Computed values

r²SCAN+rVV10 predicts that monoclinic Bi1 In1 Te3 (P2₁/m) has a density of 6.01 g/cm³, an energy above competing phases of 109 meV/atom and a cohesive energy of 2.78 eV/atom. the study of adsorption in HSE06+D4 (starting from r²SCAN+rVV10's structures) predicts that a (110)-oriented orthorhombic Ag3 Nb1 Se2 Te2 surface (Cmm2) has an adsorption energy of H by HSE06+D4 of 1.07 eV. DFT (r2SCAN) gives orthorhombic Al3 La1 Rh2 (Cmcm) a density of 6.39 g/cm³, an energy above competing phases of 28 meV/atom, a cohesive energy of 5.18 eV/atom and a states at Fermi level of 0.45 per eV per atom. DFT (r2SCAN) predicts that LaPt12B6 (Cmc21) has a density of 15.82 g/cm³, an energy above competing phases of 81 meV/atom, a cohesive energy of 6.16 eV/atom and a states at Fermi level of 0.29 per eV per atom. DFT (r2SCAN) predicts that rhombohedral Cd6 In1 Li12 (R-3) has a bulk modulus of 29 GPa. DFT (r2SCAN) predicts that orthorhombic Al1 Mn1 Zr1 (Amm2) has a volume of 17 Å³/atom. DFT-PBEsol predicts that a (212)-oriented orthorhombic C1 Ta1 V3 surface (Pnma) has a work function of 4.5 eV. In experiments on SnS2 (P-3m1), the density is 4.5 g/cm³ (berndtite, synthetic). rev-vdW-DF2 gives 2H-tin(IV) sulfide a density of 4.38 g/cm³ and an energy above competing phases of -35 meV/atom. DFT (r2SCAN) predicts that a (001)-oriented monoclinic Al8 B16 Bi7 O48 W1 surface (C2) has a surface energy of 0.9 J/m2. DFT (r2SCAN) gives rhombohedral Ir1 Rb1 S2 (R-3m) a magnetic moment of 0.0 μB/atom. r²SCAN+rVV10 predicts that a (10-1)-oriented monoclinic Co1 Pb15 S48 surface (Cm) has a surface energy of 0.2 J/m2. HSEsol gives La2ZnO4 (Pnma) a theoretical least direct gap of 4.35 eV, a theoretical band gap with spin-orbit coupling of 4.29 eV, a density of 5.76 g/cm³ and an energy above competing phases of 43 meV/atom. r²SCAN+D4 predicts that tetragonal Te2 Ti3 (I4/mmm) has a formation energy of -0.6 eV/atom. r²SCAN+rVV10 gives Pd2AuBi (Pmma) (remark: with spin-orbit coupling) an energy above competing phases of 88 meV/atom. DFT (r2SCAN) gives a (001)-oriented tetragonal C1 Re1 Ta1 surface (P4/nmm) a surface energy of 1.9 J/m2. DFT (r2SCAN) predicts that a (10-10)-oriented hexagonal Al10 Co1 Rh3 surface (P6₃/mmc) (non-spin-polarized) has a work function of 4.4 eV. r²SCAN+rVV10 gives rhombohedral Cr15 O88 Po1 Ta16 (R3m) a density of 5.16 g/cm³, an energy above competing phases of 26 meV/atom and a cohesive energy of 6.01 eV/atom. hybrid DFT (HSE06) gives monoclinic ordered MgSn₀.₅Ge₀.₅N₂ (Pc) a theoretical band gap of 3.1 eV. r²SCAN+rVV10 predicts that SbTeSe4 (P2) has a shear modulus of 12 GPa and a Young's modulus of 29 GPa. DFT (r2SCAN) predicts that the (21-31) surface of Sr3Ga3SbSi2O14 (P321) (remark: may be polar) has a surface energy of 1.4 J/m2. DFT (r2SCAN) predicts that a neutral O vacancy in HfSn3O8 (P2) has a change of the net moment by a vacancy of 0.00 μB. r²SCAN+U gives tetragonal F6 Fe1 K2 (I4/mmm) a density of 3.04 g/cm³. DFT (r2SCAN) predicts that rhombohedral Al31 O48 Ru1 (R3) (remark: the magnetic order is undecided) has a largest atomic moment of 0.62 μB, a magnetisation of 0.02 T and a lead of parallel spins over the best other order of 0.0 meV per magnetic atom. hybrid DFT (HSE06) gives triclinic Co1 Mg7 O16 V8 (P-1) a formation energy of -2.6 eV/atom. In the lab, Bi2SiO5 (monoclinic ferroelectric, Cc) shows a bulk modulus of 69 GPa (300 K, high-pressure synchrotron powder XRD). r²SCAN+rVV10 gives orthorhombic bismuth metasilicate (Cmc2₁) a bulk modulus of 87 GPa. the Wannier-Mott model (on r²SCAN's masses and permittivity) gives monoclinic ordered ZnGe₀.₅Si₀.₅N₂ (P2₁) (remark: by the Wannier-Mott model) a theoretical binding energy of the exciton that the optical gap counts of 0.10 eV. r²SCAN+U, scaled to measurement gives (H3O)MgZr2(HSO4)(SO4)5·3H2O (P1) an energy of Mn²⁺'s emission from r2SCAN+U of 1.93 eV. DFT (r2SCAN) gives tetragonal Al1 Co6 Si1 (P4/mmm) an elongation of the equilibrium shape of 1.002, a flatness of the equilibrium shape of 1, a mean surface energy of the equilibrium shape of 2.19 J/m², a formation energy of a 5 nm particle of -0.047 eV per atom and a sphericity of the equilibrium shape of 0.93. DFT (r2SCAN) predicts that orthorhombic hafnium diarsenide (Pnma) has a formation energy of -0.8 eV/atom. DFT (r2SCAN) predicts that Ti2ZnN (P63/mmc) has a theoretical band gap of 0.0 eV. DFT (r2SCAN) gives BaAu2 (P6/mmm) a density of 10.36 g/cm³, an energy above competing phases of -63 meV/atom, a cohesive energy of 3.78 eV/atom and a states at Fermi level of 0.29 per eV per atom. DFT (r2SCAN) predicts that monoclinic As4 Fe1 Ni1 (P2/m) has a shear modulus of 85 GPa and a Young's modulus of 209 GPa.